Benchmark for Li2AgIn (F-43m)

Lattice constant a. Calculations give 6.481 Å with GGA-PBEsol, 6.535 Å with r²SCAN and 6.572 Å with GGA-PBE. In the lab it is 6.572 Å (diffraction) and 6.58 Å (X-ray powder diffraction).

Volume. Calculations give 18.11 Å³/atom with MACE-MPA-0 (machine-learned potential), 17.37 Å³/atom with vdW-DF-cx, 16.25 Å³/atom with DFT-LDA, 17.76 Å³/atom with HSE, 17.85 Å³/atom with rev-vdW-DF2, 17.03 Å³/atom with GGA-PBEsol, 17.14 Å³/atom with WC, 17.05 Å³/atom with PET-OMAD-S (machine-learned potential), 17.07 Å³/atom with SCAN, 17.8 Å³/atom with HISS, 17.91 Å³/atom with PET-OMat-S (machine-learned potential), 17.95 Å³/atom with GGA-PBE, 17.51 Å³/atom with r²SCAN and 16.95 Å³/atom with revTPSS. Experiment gives 17.74 Å³/atom (diffraction).